We ran GGA-PBEsol on Al5MoSc2 (space group I4mm, #107) and found that its formation energy is -0.34 eV/atom.

We ran GGA-PBEsol on CaF6Mn (space group R-3m, #166) (constrained to the SrMnF6 lattice) and found that its lowest optical phonon at the zone centre (negative if imaginary) is -103.6 cm⁻¹.

When ordered TiPtGe0.5Si0.5 (space group R3m, #160) (-0.75% [0001] uniaxial strain) is calculated with GGA-PBEsol, the energy relative to the unstrained cell is 0.729 meV/atom and the uniaxial stress, positive in tension is -1.753 GPa.

When InNbPb (space group Cmcm, #63) is calculated with r²SCAN (remark: without LO-TO splitting), the highest zone-center phonon is 188 cm-1.

When B4Nb3 (space group Immm, #71) (ε_biax = -1.6% in the (100) plane) is calculated with GGA-PBEsol (remark: without LO-TO splitting), the highest zone-center phonon is 811 cm-1.

When ordered Cs0.5Rb1.5KAs (space group P3m1, #156) is calculated with r²SCAN, the volume is 41.7 Å³/atom.

We ran HSE on NiCuSb2 (space group P-3m1) (+1% biaxial strain in the (11-20) plane) and found that its lowest optical phonon at the zone centre (negative if imaginary) is 105.8 cm⁻¹.

We ran AM05 on Ba2O7P2 (space group C2/m, #12) and found that its lowest optical phonon at the zone centre (negative if imaginary) is -73.54 cm⁻¹.

When GaSiTa6 (space group Pm-3, #200) is calculated with HSE, the lowest optical phonon at the zone centre (negative if imaginary) is -71.52 cm⁻¹.

When ordered Mo0.75W0.25O3 (space group Cm, #8) (pressurized to 2 GPa) is calculated with PET-MAD-S 1.6 (machine-learned potential), the volume is 13.9 Å³/atom.

When Ta5V (space group Cmmm) (+0.75% biaxial strain in the (010) plane) is calculated with GGA-PBEsol, the lowest optical phonon at the zone centre (negative if imaginary) is 80.54 cm⁻¹.

When I6MnNa2Sn (space group R3, #146) is calculated with GGA-PBEsol, the hole mass (harmonic mean over directions) is 0.515 m_e, the shear modulus (Hill average) is 7.89 GPa, the Young's modulus (Hill average) is 20.99 GPa, the elastic constant C11 is 29.57 GPa, the elastic constant C12 is 14.50 GPa and the elastic constant C13 is 16.83 GPa.

We ran r²SCAN on Pt3S2 (space group R32) and found that its density is 12.62 g/cm³, its mean distance to the nearest neighbour is 2.397 Å, its lattice constant a is 6.144 Å, its lattice constant c is 7.840 Å and its mean distance from the Pt site to its 8 nearest neighbours is 2.605 Å.

We ran r²SCAN+D3(BJ)-ATM on AlAsO6Sr2 (space group Fm-3m, #225) (+2% [111] uniaxial strain) and found that its lowest optical phonon at the zone centre (negative if imaginary) is 117.0 cm⁻¹, its mean electronic relative permittivity is 3.818, its long-wavelength refractive index (mean over directions) is 1.954 and its birefringence (extraordinary less ordinary index) is 0.007.

When BO2SY (space group Cmc21, #36) is calculated with r²SCAN (remark: doubtful), the hole mass (harmonic mean over directions) is 0.957 m_e.

We ran GGA-PBEsol on Cd2Rb2SnTe4 (space group C2/m, #12) and found that its volume is 35.2 Å³/atom.

When AuCs (space group Cmcm, #63) is calculated with SCAN (remark: doubtful: it includes the strain energy of another functional's geometry), the formation energy is -0.45 eV/atom.

When CsRbH2 (space group R3m) is calculated with PBEsol+D4, the hole mass (harmonic mean over directions) is 0.677 m_e, the shear modulus (Hill average) is 7.93 GPa, the Young's modulus (Hill average) is 19.51 GPa, the elastic constant C11 is 21.41 GPa and the elastic constant C12 is 8.41 GPa.

Experiment gives IrV (P4/mmm) a = 2.748, c = 3.651 Å (diffraction). We ran r²SCAN on tetragonal IrV and found that its lattice constant a is 2.738 Å, its lattice constant c is 3.640 Å, its density is 14.80 g/cm³, its mean distance to the nearest neighbour is 2.657 Å, its shortest distance from Ir to its first shell of neighbours is 2.657 Å and its longest distance from Ir to its first shell of neighbours is 2.738 Å.

When Hf2N2Ta (space group R-3m, #166) is calculated with PET-MAD-S 1.6 (machine-learned potential), the volume is 13.4 Å³/atom.

When CaCs2H4 (space group I4/mmm, #139) is calculated with TPSS, the calculated smallest direct gap is 3.409 eV.

When C5HfNb2Si2 (space group P3m1, #156) is calculated with LDA, the density of states within about 0.2 eV of the Fermi level is 0.348 states/eV per atom.

When Sr4SnTe5 (space group I4/mmm) (-0.75% uniaxial strain along [001]) is calculated with GGA-PBEsol, the energy relative to the unstrained cell is 0.568 meV/atom and the uniaxial stress, positive in tension is -0.702 GPa.

When AuLiNi6Pt4 (space group I4/mmm, #139) is calculated with GGA-PBEsol, the transverse speed of sound in a polycrystal is 2.526 km/s and the elastic Debye temperature is 360.1 K.

When CdRh5 (space group P4/mmm, #123) is calculated with r²SCAN, the lattice constant a is 2.737 Å, the lattice constant c is 11.65 Å, the density is 11.93 g/cm³, the mean distance to the nearest neighbour is 2.672 Å, the shortest distance from Rh to its first shell of neighbours is 2.649 Å and the longest distance from Rh to its first shell of neighbours is 2.877 Å.

When CaCdMg2O4 (space group Cmmm, #65) (ε_biax = -1.5% in the (001) plane) is calculated with HSE, the calculated band gap is 3.88 eV.

When HfB (cubic, Fm-3m) is measured, the band gap is 0 eV (a metal, no gap). We ran HSE03 on HfB (space group Cmcm) and found that its calculated band gap is 0.00 eV.

When AlRu2Ta (space group Fm-3m, #225) (constrained to the TaCo2Al lattice) is calculated with MACE-MPA-0 (machine-learned potential), the lowest optical phonon at the zone centre (negative if imaginary) is 232.2 cm⁻¹.

We ran vdW-DF-C09 on H6Mg2Sr (space group P-31m, #162) (ε_biax = -1.5% in the (11-20) plane) and found that its energy relative to the unstrained cell is 1.280 meV/atom and its mean in-plane stress, positive in tension is -1.068 GPa.

When Ga2Mn (space group P6/mmm, #191) is calculated with optPBE-vdW, the magnetic moment is 0.00 μB/atom.

We ran GGA-PBEsol on CGe4Si5 (space group I-4m2, #119) (pressurized to 12 GPa) and found that its lowest optical phonon at the zone centre (negative if imaginary) is 42.50 cm⁻¹.

In experiments on Cl6Cs2FeNa (Fm-3m), the ordered moment is 3.4 μB (for Fe, 1.5 K, neutron powder diffraction). We ran r²SCAN on Cl6Cs2FeNa double perovskite (space group Fm-3m, #225) and found that its largest spin moment on one atom is 4.072 μB.